Computed values

crystal; space group; case; method; calculated band gap [eV]; experiment
SnNbS2Se2; Pmm2, No. 25; -; LDA; 0.00; -
ordered Cd0.5Zn0.5Te; P3m1, No. 156; -; HSE06@PBE; 1.58; -
M'-YTaO4; P2/c; -; GGA-PBEsol; 3.92; optical gap = 5.1 eV (at an unstated temperature, from absorption and luminescence, on a powder)
AlBNP; P3m1; (11-20) surface, 11.1 Å film; GGA-PBEsol; 1.48; -
BiScSb2Se2Te4; -; freestanding sheet; HSE06; 1.28; -
ordered CuGa0.5Al0.5O2; P-3m1, No. 164; -; r²SCAN; 1.68; CuGa0.5Al0.5O2 (alloy, R-3m): band gap = 2.84 eV (optical absorption)
WSSe; P-3m1; -; WC; 0.67; WSSe (P3m1): optical gap = 1.89 eV (film, 1 layer, 4 K, reflectance contrast and photoluminescence)
ordered In0.75Ga0.25Te0.75Se0.25; Immm, No. 71; -; optB86b-vdW; 0.00; -
ZrO2; P42/nmc; -; PBE0@PBE; 6.79; band gap = 5.8 eV (tetragonal)
WHfN2; P-6m2, No. 187; (11-20) facet, 4.4 Å thick; revPBE; 0.00; -
SnSrN2; P4/nmm, No. 129; (100) facet, 4.0 Å thick; HSE03; 1.08; -
anatase HfO2; I41/amd; -; PW91; 4.60; HfO2 (monoclinic, P21/c): band gap = 5.7 eV
4H-silicon carbide; -; -; r²SCAN; 2.61; band gap = 3.2 eV (4H, 300 K)
WMoO6; Pm; sheet, 1 layer; HSE06@PBE; 2.75; -
w-boron nitride; -; (10-10) facet, 11.0 Å thick; GGA-PBEsol; 3.77; bulk BN (hexagonal, P63/mmc): band gap = 5.96 eV (indirect)
Al2Ti; Cmcm, No. 63; -; GGA-PBEsol; 0.00; -
ordered PbS0.5Se0.5; P3m1, No. 156; -; GGA-PBEsol; 1.05; PbS0.5Se0.5 (alloy, Fm-3m): band gap = 0.33 eV (300 K)
ordered In0.5Ga0.5S0.5Se0.5; P-6m2, No. 187; -; HSE06; 1.48; -
MoSeTe; Pm, No. 6; freestanding sheet, layer count 2; LDA; 0.00; -
Cr (chromium); -; slab model of the (111) surface, about 11 Å thick, with cobalt in place of the outermost chromium; rVV10; 0.00; -
ordered Ga0.25Al0.75N; Cm, No. 8; (010) facet, 6.3 Å thick; HSE06@PBE; 3.82; Ga0.25Al0.75N (alloy, P63mc): band gap = 5.2 eV (film, doped, 295 K, photoluminescence)
BiSb3Se2Te4; Pm; -; rev-vdW-DF2; 0.26; -
GaNbO4 (gallium niobate); C2/m, No. 12; (110) facet, 10.8 Å thick; HSE06@PBE; 5.38; -
TiLiO2; P4/mmm, No. 123; (110) facet, 6.3 Å thick; GGA-PBEsol; 0.00; -
zinc-blende Si0.5Ge0.5; -; -; HSE06@PBE; 1.08; Si0.5Ge0.5 (alloy, amorphous): optical gap = 1.45 eV (film, hydrogenated a-Si,Ge:H, about 50 at.% Ge, glow discharge, Tauc plot)
ordered Ga0.8Al0.2P0.8As0.2; Cm, No. 8; -; B3LYP; 2.78; -
ZnCd2S2Se; P3m1, No. 156; -; HSE06@PBE; 1.92; -
Y2O3 (yttrium oxide); R-3c, No. 167; -; GGA-PBEsol; 4.39; Y2O3 (Ia-3): band gap = 5.5 eV
GaBi3Br3; Pm-3m, No. 221; -; GGA-PBE; 0.00; -
orthorhombic barium iodide; -; (001) facet, 5.4 Å thick; HSE06@PBE; 5.20; -
K2Sb2HfS6; P-3; (10-10) surface, 5.9 Å film; GGA-PBE; 0.92; -
CdI2-type hafnium diselenide; -; -; HSE03; 0.76; band gap = 1.13 eV